r²SCAN run on PaIr2Ga [Pmma] finished: cell volume per atom = 19 A^3/atom
r²SCAN run on Ce2Co5B2 [R-3m] finished: cell volume per atom = 12 A^3/atom [observed: Ce2Co5B2 (P63/mmc): volume 12.58 Å³/atom (diffraction)]
r²SCAN+rVV10 run on ZrBr2 [P-1, no. 2] finished: cell volume per atom = 28 A^3/atom
r²SCAN+rVV10 run on Hg4OF2 [Cc, no. 9] finished: cell volume per atom = 19 A^3/atom
r²SCAN+rVV10 run on SbP6Cl3 [P31m, no. 157] finished: cell volume per atom = 25 A^3/atom
GGA-PBE run on KZnAs [P-6m2, no. 187] finished: cell volume per atom = 27 A^3/atom [observed: KZnAs (P63/mmc): volume 26.43 Å³/atom (diffraction)]
r²SCAN run on CeCu2Al5 [Immm] finished: cell volume per atom = 17 A^3/atom
GGA-PBEsol run on SrCo2P2 [I4/mmm, no. 139] finished: cell volume per atom = 16 A^3/atom [observed: volume 16.71 Å³/atom (diffraction)]
r²SCAN+U+rVV10 run on MnFeF4 [I41md, no. 109] finished: cell volume per atom = 13 A^3/atom
GGA-PBE run on B3C2N3 [R3m, no. 160] finished: cell volume per atom = 6 A^3/atom
r²SCAN+rVV10 run on SiF [P-3m1, no. 164] finished: cell volume per atom = 18 A^3/atom
r²SCAN+rVV10 run on Cu2SiS3 [Cmc21] finished: cell volume per atom = 17 A^3/atom
GGA-PBE run on BaHgGeSe4 [Ama2, no. 40] finished: cell volume per atom = 32 A^3/atom [observed: volume 29.65 Å³/atom (153 K, diffraction)]
r²SCAN run on Cs2P4O11 [C2, no. 5] finished: cell volume per atom = 18 A^3/atom
GGA-PBE run on CePdGa6 [P4/mmm, no. 123] finished: cell volume per atom = 19 A^3/atom
r²SCAN run on LuCoGeH [P4/nmm, no. 129] finished: cell volume per atom = 13 A^3/atom
r²SCAN run on KCu2O3 [Cmmm, no. 65] finished: cell volume per atom = 15 A^3/atom
PBE0 run on Mg2TiO4 [P4122, no. 91] finished: cell volume per atom = 11 A^3/atom
r²SCAN run on Ra3Dy4O9 [R32, no. 155] finished: cell volume per atom = 18 A^3/atom
optB86b-vdW run on TmTe3 [Cmcm] finished: cell volume per atom = 29 A^3/atom [observed: volume 28.79 Å³/atom (300 K, diffraction)]
r²SCAN run on NbNi2 [Immm] finished: cell volume per atom = 13 A^3/atom
r²SCAN run on antiperovskite Mn3GaC [Pm-3m, no. 221], spin-restricted finished: cell volume per atom = 11 A^3/atom [observed: Mn3GaC (Pm-3m): volume 11.83 Å³/atom (diffraction)]
r²SCAN run on AuMoO2F4 [P-1, no. 2] finished: cell volume per atom = 15 A^3/atom
r²SCAN+rVV10 run on LiBa2SrN [Cmcm, no. 63] finished: cell volume per atom = 38 A^3/atom
r²SCANh run on ordered ZnSiAs0.5P1.5 [Pc, no. 7] finished: cell volume per atom = 20 A^3/atom
r²SCAN run on YFeB4 [Pbam] finished: cell volume per atom = 10 A^3/atom
r²SCAN run on LiFeO2 [Pmmn] finished: cell volume per atom = 9 A^3/atom
r²SCAN run on RbHo(SO4)2 [P-3m1, no. 164] finished: cell volume per atom = 17 A^3/atom
r²SCAN run on ScVPd2Sn2 [I-42d, no. 122] finished: cell volume per atom = 20 A^3/atom
r²SCAN+U run on CdMnO3 [R-3, no. 148] finished: cell volume per atom = 11 A^3/atom
GGA-PBE run on Ba2GdNbO6 [I4/m] finished: cell volume per atom = 16 A^3/atom [observed: volume 15.33 Å³/atom (diffraction)]
r²SCAN+rVV10 run on Mg5N2TeF2 [I4/mmm, no. 139] finished: cell volume per atom = 15 A^3/atom